First-principles data

TaVRu2 [P4/mmm], (110) surface, 6.2 Å film | DFT (PBEsol) | density of states within about 0.2 eV of the Fermi level 1.045 states/eV per atom
Li3AgCl3Br [I4mm] | HSE06@PBE | calculated band gap 3.8 eV
trigonal Si2SnC [P31m] | r2SCAN meta-GGA | hole mass (harmonic mean over directions) 0.274 m_e | shear modulus (Hill average) 77.41 GPa | Young's modulus (Hill average) 188.7 GPa | elastic constant C11 224.5 GPa | elastic constant C12 63.15 GPa | elastic constant C13 47.27 GPa
zinc-blende cadmium selenide [F-43m] | bond-order (force field) | volume 28 Å³/atom; vs experiment: CdSe (P63mc): volume 28.05 Å³/atom (diffraction)
orthorhombic Li3AgPd2H4 [Amm2] | PET-MAD-S 1.6 (machine-learned potential) | energy of formation -0.3 eV/atom
triclinic In2Ga2GeO8 [P1], mercury-for-gallium substitution (Hg_Ga) (6-fold site), substituted fraction x = 1/4 | DFT (PBE) | net spin moment of the cell 1 μB | largest spin moment on one atom 0.207 μB
tetragonal CsKAgBiI4Br2 [I-4m2] | WC (remark: doubtful: it includes the strain energy of another functional's geometry) | energy of mixing from CsKAgBiBr6 and CsKAgBiI6 in the F-43m structure 3.134 meV/atom
TiPtSi2 [Pmc21], (010) surface, 19.9 Å film | DFT (PBE) | surface energy 1.5 J/m2
Ge7Si [R3], As substituting for Ge (site 2 of 3), 1 in 28 | DFT (PBEsol) | lattice constant a 9.755 Å | lattice constant c 6.012 Å | mean distance from the doped site to its 4 nearest neighbours 2.498 Å | change in volume per atom 0.408 %
tetragonal aluminum arsenide (AlAs) [I-4m2], neutral missing aluminum atom (v_Al), in-plane strain: -1% biaxial, plane: (001), cell size: 32 atoms, μ_Al at the Al-rich limit | PBE+D4 (remark: doubtful: it includes the strain energy of another functional's geometry) | defect formation energy 4.1 eV
Hf2ZrCN2 [P-3m1] | r2SCAN meta-GGA | density of states within about 0.2 eV of the Fermi level 0.264 states/eV per atom
InGaO3, slab model of the (100) surface, thickness t ≈ 13 Å (ordered-cell indices), Gd substitution at the outermost In sites | DFT (PBEsol) | mean distance to the nearest neighbour 1.903 Å | height between the outermost atoms 10.90 Å | distance from a replaced site to the nearest atom of the rest of the film 2.204 Å
Hf5C2N3 [C2/m] | DFT (PBE) | density of states within about 0.4 eV of the Fermi level 0.243 states/eV per atom
monoclinic In4Al2N5P [Cm], germanium-for-aluminum substitution (Ge_Al) (site 2 of 2), substituted fraction x = 1/4 | DFT (PBEsol) | lattice constant a 18.38 Å | lattice constant b 3.445 Å | lattice constant c 5.769 Å | mean distance from the doped site to its 3 nearest neighbours 1.968 Å | change in volume per atom 1.272 %
hexagonal MoSSe [P-6m2], neutral selenium-on-sulfur antisite (Se_S), 24-atom cell, chemical potentials of the pure elements | PET-OMat-S (machine-learned potential) (remark: doubtful: it includes the strain energy of another functional's geometry) | defect formation energy 0.4 eV
rhombohedral AlCu [R-3m], silver-for-copper substitution (Ag_Cu), substituted fraction x = 1/16 | PET-OMat-S (machine-learned potential) | substitution energy 0.3 eV